First-principles data

- tetragonal Li2SrNb2O7 (No. 139): DFT-PBEsol cell volume per atom 12 Å³/atom; vs measured: volume 11.76 Å³/atom (diffraction)
- trigonal PbMg2Cl6 (No. 162): BEEF-vdW cell volume per atom 26 Å³/atom
- AlFeO3 (R3c): DFT-HSE06 (remark: not the ground state) calculated bandgap energy 3.2 eV
- orthorhombic Cd2GeSe4 (No. 40): LAK calculated bandgap energy 0.0 eV
- trigonal C4GeSi7 (No. 156): DFT-r2SCAN cell volume per atom 14 Å³/atom
- hexagonal U2NiZnSn2 (No. 187): PBEsol+SOC total magnetic moment per atom 0.7 μ_B/atom
- tetragonal GdOCl (gadolinium oxychloride) (No. 129): DFT (LDA) largest local magnetic moment (spin contribution) 6.886 Bohr magnetons
- Se (R-3m): mBJ calculated bandgap energy 0.0 eV; vs measured: Se (gray, helical chains, P3121): band gap 1.84 eV
- triclinic C4Cl4S3 (No. 2), at a pressure of 1.5 GPa: HSE06+D3(BJ) calculated bandgap energy 2.8 eV
- monoclinic Sn4H8N2S2 (No. 15), biaxially strained by +1% in the (001) plane: DFT-r2SCAN conduction-band effective mass 0.68 m_e
- monoclinic Ta2MoS5Se (No. 8), +1.5% [100]/[010] shear strain: r2SCAN+D3(BJ) mean nearest-neighbour distance 2.441 Å, shortest bond length from Ta to its first coordination sphere 2.440 Å, d_max from Ta to its first coordination shell 2.592 Å
- Sr2Ti2Sb2OF2 (I4/mmm), +2% biaxial strain in the (001) plane, other dimensions held: TPSS electronic DOS in a window of about ±0.2 eV centered on the Fermi energy 0.434 states/eV per atom
- triclinic C8H6BrN3O2 (No. 2), biaxially strained by +2.4% in the (001) plane: rVV10 cell volume per atom 11 Å³/atom; vs measured: unstrained C8H6BrN3O2 (P-1): volume 11.27 Å³/atom (298 K, diffraction)
- monoclinic AgAuAl2O4 (No. 5): rev-vdW-DF2 (remark: doubtful) hole effective mass (harmonic mean over directions) 1.843 m_e
- AlIn5N5As (P-6m2): r2SCAN+D3(BJ) electronic DOS in a window of about ±0.4 eV centered on the Fermi energy 0.132 states/eV per atom
- trigonal TlCaSbBr6 (No. 149): DFT-HSE06 (remark: doubtful) conduction-band effective mass 1.05 m_e